cubic perovskite NaMgF3 was studied in PBEsol, where its formation energy from the elements equals -3.19 eV/atom. When NaMgF3 (Pnma) is measured, the formation enthalpy is -1702 kJ/mol (powder, 298 K, precipitation calorimetry).

Within r²SCAN, Cd6 Se1 Te6 Zn1 (Cm, #8) is found to have a formation energy from the elements of -0.58 eV/atom.